Within DFT-PBE, Al2LuLaO6 [R32, No. 155] is found to have a lowest q = 0 optical phonon frequency ν_opt (minus sign if imaginary) of -116.6 cm⁻¹, an average ε∞ of 4.329, a polarization-averaged long-wavelength refractive index of 2.081 and a birefringence (ne − no) of -0.039.

Within MACE-MPA-0 (machine-learned potential), PdNi3Ge2Si2 [Pm] (+3% uniaxial strain along [001]) is found to have a strain-induced change in total energy of 4.243 meV per atom and a σ (uniaxial, tension positive) of 3.427 GPa.

FeWSn2 [P21] (+2.4% biaxial strain in the (010) plane) was studied in SCAN, where its DOS near EF (about ±0.2 eV) equals 0.534 states/eV per atom, its spin polarisation of the electronic states near the Fermi level equals -22.89 % and its largest single-site spin moment (m_max) equals 2.665 Bohr magnetons.

Mo3WS8 [Imm2, No. 44] (under biaxial strain of -1% in the (010) plane) was studied in GFN1-xTB (tight binding) (remark: doubtful), where its conduction-band effective mass equals 0.94 mₑ.

Within PET-OMAD-S (machine-learned potential), ZnMgO2 [P3m1, No. 156] (ε_[1-100] = -0.5%, uniaxial) is found to have a mean atomic volume of 11.8 Å³/atom.

Within DFT-PBE, Sn2Zn3Ni3 [Pmm2, No. 25] is found to have an a-axis length of 4.327 Å, a lattice parameter b of 5.713 Å, a lattice constant c of 4.899 Å, a density of 8.359 g/cc, a mean nearest-neighbour distance of 2.565 Å and a shortest bond length from Ni to its first coordination sphere of 2.487 Å.

In the lab, Ba2BiTaO6 (R-3) shows a band gap of 3.2 eV (film, 40 nm, optical absorption). Ba2BiTaO6 [C2/m] (-0.5% biaxial strain in the (001) plane) was studied in PBE0@PBE, where its calculated minimum direct band gap equals 4.255 eV.

Within PET-OMat-S (machine-learned potential), VNbO5 [Pmn2_1, No. 31] (ε_[010] = -3%, uniaxial) is found to have a mean atomic volume of 13.5 Å³/atom.

W2SiN [P4/mmm, No. 123] was studied in DFT-PBE, where its E_f equals 0.88 eV per atom.

CdPb3Te4 [Imma, No. 74] (under biaxial strain of -2.4% in the (100) plane) was studied in DFT-r2SCAN, where its mean atomic volume equals 31.9 Å³/atom.

Within DFT-PBEsol, Pt4GeSi3 [P2_1, No. 4] is found to have a DOS near EF (about ±0.4 eV) of 0.269 states/eV per atom.

Within DFT-r2SCAN, BiGaO4 [P3_121, No. 152] (under biaxial strain of -3% in the (0001) plane) is found to have a conduction-band effective mass of 0.39 mₑ.

Al2Ga3YN6 [P3m1, No. 156] was studied in PET-OMAD-S (machine-learned potential) (remark: without LO-TO splitting), where its highest phonon wavenumber at q = 0 (without LO–TO splitting) equals 752 cm⁻¹.

Within DFT-PBE, Sn2Cu5Ag [Pm, No. 6] (under biaxial strain of +1% in the (010) plane) (remark: doubtful) is found to have a DOS near EF (about ±0.2 eV) of 0.279 states/eV per atom.

Measurements on unstrained GaS (P63/mmc) find a smallest direct gap of 2.79 eV (powder, diffuse reflectance). Within r2SCAN+D3(BJ), gallium monosulfide (GaS) [P-6m2, No. 187] (under biaxial strain of +3% in the (0001) plane, other dimensions fixed) is found to have a calculated minimum direct band gap of 1.552 eV.

Within PBE+D3(BJ), MoNbS3Se [P3m1, No. 156] (0.5 GPa) is found to have a DOS near EF (about ±0.2 eV) of 0.461 states/eV per atom.

Experiment gives GaN (P63mc) a volume of 11.52 Å³/atom (diffraction). Within MACE-MPA-0+D3(BJ) (machine-learned potential), cubic gallium mononitride is found to have a mean atomic volume of 11.4 Å³/atom.

Zr5HfN6 [C2/m, No. 12] was studied in DFT-PBEsol, where its DOS near EF (about ±0.4 eV) equals 0.319 states/eV per atom.

Cd2SbCl [P3m1, No. 156] was studied in DFT-PBE, where its mean atomic volume equals 30.9 Å³/atom.

SnMgSiO5 [Amm2, No. 38] (ε_[001] = +1.6%, uniaxial) was studied in PET-MAD-S 1.6 (machine-learned potential), where its mean atomic volume equals 11.2 Å³/atom.

Within PBE+U, Ni5Fe2Li5O12 [C2, No. 5] is found to have an a-axis length of 5.033 Å, a lattice parameter b of 8.884 Å, a lattice constant c of 9.757 Å and a lattice parameter β (conventional cell) of 100.8 deg.

Within DFT-r2SCAN, BaH2GeO4 [I-42d, No. 122] (6 GPa) is found to have a conduction-band effective mass of 0.43 mₑ.

cadmium metastannate (CdSnO3) [C2/m, No. 12] (under biaxial strain of -2% in the (001) plane) was studied in DFT-PBE (remark: doubtful), where its hole effective mass (harmonic mean over directions) equals 2.139 mₑ.

Within DFT (LDA), NbTi2N3 [C2/m, No. 12] (C2/m configuration, 50% heteroatomic pairs) is found to have a DOS near EF (about ±0.4 eV) of 0.422 states/eV per atom.

Within DFT-PBEsol, an isolated sheet of cadmium diiodide (CdI2) (biaxially strained in plane by +1%) is found to have an electron affinity (EA) of 3.86 eV.

Experiment gives In2Se3 (α) a formation enthalpy of -344 kJ/mol, or -0.713 eV/atom (298.15 K, combustion calorimetry). Within PBE+rVV10L, beta-indium sesquiselenide (remark: doubtful: it includes the strain energy of another functional's geometry) is found to have an E_f of -0.47 eV per atom.

Experiment gives PdCo (alloy, Fm-3m) at ambient pressure an ordered moment of 2 μB (for Co, neutron diffuse scattering). PdCo [R-3m, No. 166] (3 GPa) was studied in LDA (VWN), where its DOS near EF (about ±0.2 eV) equals 1.100 states/eV per atom, its mean Fermi speed equals 3.555 10⁵ m/s, its spin polarisation of the electronic states near the Fermi level equals -73.20 % and its largest single-site spin moment (m_max) equals 1.871 Bohr magnetons.

Within vdW-DF-C09, Co2InSb [C2/m] (-1.5% biaxial strain in the (100) plane) is found to have a DOS near EF (about ±0.2 eV) of 0.802 states/eV per atom.

GaInO3 [R3c, No. 161] (under biaxial strain of -3% in the (11-20) plane) was studied in DFT-PBE, where its strain-induced change in total energy equals 18.55 meV per atom and its mean biaxial stress (tension positive) equals -8.729 GPa.

In experiments on InN (P63mc), the formation enthalpy is -4.8 kcal/mol (298 K). Within PET-OMAD-S (machine-learned potential), InN [P-6m2] is found to have an E_f of 0.49 eV per atom.

Sn3MoS8 [Pm, No. 6] was studied in DFT-r2SCAN, where its DOS near EF (about ±0.4 eV) equals 0.225 states/eV per atom.

MnVBa3O8 [R3m, No. 160] was studied in LDA+U, where its conduction-band effective mass equals 1.84 mₑ.